KLiNd2Mo4O16 (C2/c): theory against experiment

Volume. Calculations give 13.53 Å³/atom with r²SCAN+rVV10 and 13.89 Å³/atom with r²SCAN. Experiment gives 13.83 Å³/atom (diffraction).